{"formula": "Mg2PN3", "sg": "Cmc21, no. 36", "xc": "an independent-particle absorption spectrum (r2SCAN, shifted to HSE06's gap)", "calculated absorption onset offset E_onset − Eg [eV]": 0.90, "Δn(589 nm)": 0.016, "n(589 nm)": 1.99}
{"formula": "BaIn2Sb4", "sg": "Pnma, no. 62", "xc": "an independent-particle absorption spectrum (r2SCAN+rVV10, shifted to HSE06's gap)", "calculated absorption onset offset E_onset − Eg [eV]": 0.32, "Δn(589 nm)": 0.944, "n(589 nm)": 4.66}
{"formula": "AgMgInTe3", "sg": "Cm, no. 8", "xc": "an independent-particle absorption spectrum (r2SCAN+rVV10, shifted to HSE06's gap)", "calculated absorption onset offset E_onset − Eg [eV]": 0.23, "Δn(589 nm)": 0.549, "n(589 nm)": 3.03}
{"formula": "Sb3AsTe6", "sg": "Cm", "xc": "an independent-particle absorption spectrum (r2SCAN+D4, shifted to HSE06's gap)", "calculated absorption onset offset E_onset − Eg [eV]": 0.05, "Δn(589 nm)": 1.758, "n(589 nm)": 5.53}
{"formula": "ZrVO4", "sg": "P2/c", "case": "gap: HSE06, wavelength: 193, thickness: 500", "xc": "an independent-particle absorption spectrum (r2SCAN, shifted to HSE06's gap)", "calculated absorption onset offset E_onset − Eg [eV]": 0.10, "n(193 nm)": 2.68, "Δn(193 nm)": 0.338}
{"formula": "Cd2GeSiP4", "sg": "I-4", "case": "gap: HSE06, wavelength: 589, thickness: 500", "xc": "an independent-particle absorption spectrum (r2SCAN, shifted to HSE06's gap)", "calculated absorption onset offset E_onset − Eg [eV]": 0.27, "n(589 nm)": 3.58, "Δn(589 nm)": 0.065}
{"formula": "ZnGeO3", "sg": "Pnma", "xc": "an independent-particle absorption spectrum (r2SCAN, shifted to HSE06's gap)", "calculated absorption onset offset E_onset − Eg [eV]": 0.64, "Δn(589 nm)": 0.009, "n(589 nm)": 2.01}
{"formula": "cubic Sc2O3", "experiment": "refractive index = 1.99", "xc": "an independent-particle absorption spectrum (r2SCAN, shifted to HSE06's gap)", "calculated absorption onset offset E_onset − Eg [eV]": 0.55, "Δn(589 nm)": 0.000, "n(589 nm)": 2.01}
{"formula": "BaGa2GeS6", "sg": "P1, no. 1", "xc": "an independent-particle absorption spectrum (r2SCAN, shifted to HSE06's gap)", "calculated absorption onset offset E_onset − Eg [eV]": 0.09, "Δn(589 nm)": 0.059, "n(589 nm)": 2.40}
{"formula": "LuMoO4", "sg": "C2/c", "xc": "an independent-particle absorption spectrum (r2SCAN, shifted to HSE06's gap)", "calculated absorption onset offset E_onset − Eg [eV]": 0.44, "Δn(589 nm)": 0.219, "n(589 nm)": 2.36}
{"formula": "Ga2SnTe", "sg": "I-42d, no. 122", "case": "gap: HSE06, wavelength: 193, thickness: 500", "xc": "an independent-particle absorption spectrum (r2SCAN+rVV10, shifted to HSE06's gap)", "calculated absorption onset offset E_onset − Eg [eV]": 0.11, "n(193 nm)": 0.97, "Δn(193 nm)": 0.237}
{"formula": "Pb3Zn3V2TeO14", "sg": "P321, no. 150", "case": "gap: HSE06, wavelength: 589, thickness: 500", "experiment": "Pb3Zn3V2TeO14 (cheremnykhite): refractive index = 1.997 (at 589 nm, greatest principal value)", "xc": "an independent-particle absorption spectrum (r2SCAN, shifted to HSE06's gap)", "calculated absorption onset offset E_onset − Eg [eV]": 0.45, "n(589 nm)": 2.08, "Δn(589 nm)": 0.008}
{"formula": "Ba2O(SeO4)", "sg": "C2/m, no. 12", "case": "gap: HSE06, wavelength: 589, thickness: 500", "xc": "an independent-particle absorption spectrum (r2SCAN, shifted to HSE06's gap)", "calculated absorption onset offset E_onset − Eg [eV]": 0.59, "n(589 nm)": 1.77, "Δn(589 nm)": 0.039}
{"formula": "La2Zr2O5S2", "sg": "I4/mmm, no. 139", "xc": "an independent-particle absorption spectrum (r2SCAN, shifted to HSE06's gap)", "calculated absorption onset offset E_onset − Eg [eV]": 0.71, "Δn(589 nm)": 0.015, "n(589 nm)": 2.27}
{"formula": "triclinic ZnMoO4", "xc": "an independent-particle absorption spectrum (r2SCAN, shifted to HSE06's gap)", "calculated absorption onset offset E_onset − Eg [eV]": 0.07, "Δn(589 nm)": 0.021, "n(589 nm)": 1.98}
{"formula": "MoTeSe", "sg": "P-3m1, no. 164", "xc": "an independent-particle absorption spectrum (r2SCAN, shifted to HSE06's gap)", "calculated absorption onset offset E_onset − Eg [eV]": 0.77, "Δn(589 nm)": 1.099, "n(589 nm)": 4.69}
{"formula": "Magnéli phase V4O7", "case": "gap: HSE06, wavelength: 589, thickness: 100", "xc": "an independent-particle absorption spectrum (r2SCAN+U, shifted to HSE06's gap)", "calculated absorption onset offset E_onset − Eg [eV]": 0.13, "n(589 nm)": 3.43, "Δn(589 nm)": 0.883}
{"formula": "MgTa2O6", "sg": "Pbcn", "case": "gap: HSE06, wavelength: 800, thickness: 500", "experiment": "MgTa2O6 (P42/mnm): refractive index = 2.18 (along c, direct focusing in a polarizing microscope)", "xc": "an independent-particle absorption spectrum (r2SCAN, shifted to HSE06's gap)", "calculated absorption onset offset E_onset − Eg [eV]": 0.16, "n(800 nm)": 2.05, "Δn(800 nm)": 0.070}
{"formula": "YGaN2", "sg": "Pna21", "xc": "an independent-particle absorption spectrum (r2SCAN, shifted to HSE06's gap)", "calculated absorption onset offset E_onset − Eg [eV]": 0.10, "Δn(589 nm)": 0.080, "n(589 nm)": 2.44}
{"formula": "galena (PbS)", "sg": "Fm-3m", "case": "gap: HSE06, wavelength: 248, thickness: 500", "experiment": "refractive index = 4.2 (at 1900 nm, 298 K)", "xc": "an independent-particle absorption spectrum (r2SCAN, shifted to HSE06's gap)", "calculated absorption onset offset E_onset − Eg [eV]": 0.16, "n(248 nm)": 1.39, "Δn(248 nm)": 0.000}
{"formula": "AgIn2AsTe2", "sg": "I-4m2, no. 119", "xc": "an independent-particle absorption spectrum (r2SCAN, shifted to HSE06's gap)", "calculated absorption onset offset E_onset − Eg [eV]": 0.06, "Δn(589 nm)": 0.517, "n(589 nm)": 3.35}
{"formula": "hexagonal YGaO3", "sg": "P63cm", "xc": "an independent-particle absorption spectrum (r2SCAN, shifted to HSE06's gap)", "calculated absorption onset offset E_onset − Eg [eV]": 0.24, "Δn(589 nm)": 0.007, "n(589 nm)": 1.94}
{"formula": "K2AgRhCl6", "sg": "P-3m1", "xc": "an independent-particle absorption spectrum (r2SCAN+rVV10, shifted to HSE06's gap)", "calculated absorption onset offset E_onset − Eg [eV]": 0.29, "Δn(589 nm)": 0.032, "n(589 nm)": 1.90}
{"formula": "Ca2Hf7O16", "sg": "R-3, no. 148", "case": "gap: HSE06, wavelength: 589, thickness: 500", "xc": "an independent-particle absorption spectrum (r2SCAN, shifted to HSE06's gap)", "calculated absorption onset offset E_onset − Eg [eV]": 0.23, "n(589 nm)": 2.04, "Δn(589 nm)": 0.028}
{"formula": "MgZn3Te4", "sg": "I-42m, no. 121", "case": "gap: own, wavelength: 589, thickness: 500", "xc": "r²SCAN", "calculated absorption onset offset E_onset − Eg [eV]": 0.03, "calculated EP at the smallest direct gap [eV]": 12.21, "n(589 nm)": 2.79, "Δn(589 nm)": 0.000}
{"formula": "Cu2ZnGeSe2S2", "sg": "Pmn21, no. 31", "case": "gap: HSE06, wavelength: 589, thickness: 500", "xc": "an independent-particle absorption spectrum (r2SCAN, shifted to HSE06's gap)", "calculated absorption onset offset E_onset − Eg [eV]": 0.15, "n(589 nm)": 3.03, "Δn(589 nm)": 0.174}
{"formula": "Lu3Al5O12", "sg": "Ia-3d", "case": "gap: G0W0, wavelength: 193, thickness: 500", "experiment": "refractive index = 1.84 (garnet, single crystal, at 633 nm)", "xc": "an independent-particle absorption spectrum (r2SCAN, shifted to G0W0's gap)", "calculated absorption onset offset E_onset − Eg [eV]": 0.56, "n(193 nm)": 1.92, "Δn(193 nm)": 0.000}
{"formula": "ScAl(BO3)2", "sg": "R-3, no. 148", "xc": "an independent-particle absorption spectrum (r2SCAN, shifted to HSE06's gap)", "calculated absorption onset offset E_onset − Eg [eV]": 0.32, "Δn(589 nm)": 0.053, "n(589 nm)": 1.79}
{"formula": "Ag2BeSiTe4", "sg": "I-4, no. 82", "case": "gap: HSE06, wavelength: 589, thickness: 500", "xc": "an independent-particle absorption spectrum (r2SCAN, shifted to HSE06's gap)", "calculated absorption onset offset E_onset − Eg [eV]": 0.39, "n(589 nm)": 3.46, "Δn(589 nm)": 0.022}
{"formula": "Y3GaO6", "sg": "Cmc21", "xc": "an independent-particle absorption spectrum (r2SCAN, shifted to HSE06's gap)", "calculated absorption onset offset E_onset − Eg [eV]": 0.25, "Δn(589 nm)": 0.035, "n(589 nm)": 1.94}
{"formula": "Mg8V5O16", "sg": "P-1", "case": "gap: own, wavelength: 589, thickness: 50", "xc": "r2SCAN+U", "calculated absorption onset offset E_onset − Eg [eV]": 0.05, "calculated EP at the smallest direct gap [eV]": 0.00, "n(589 nm)": 1.97, "Δn(589 nm)": 0.218}
{"formula": "TeSe", "sg": "P1, no. 1", "experiment": "TeSe (phase not stated): refractive index = 2.8 (film, at 550 nm)", "xc": "an independent-particle absorption spectrum (r2SCAN, shifted to HSE06's gap)", "calculated absorption onset offset E_onset − Eg [eV]": 0.08, "Δn(589 nm)": 0.975, "n(589 nm)": 5.98}